Within PBEsol, L10 ZnNi (uniaxially strained by +1.5% along [100]) is found to have an average volume per atom of 11.5 Å³ per atom. In experiments on unstrained ZnNi (P4/mmm), the volume is 12.19 Å³/atom (diffraction).
TiNiSi4 (titanium nickel silicide) (R-3m) was studied in PBE, where its average volume per atom equals 15.0 Å³ per atom.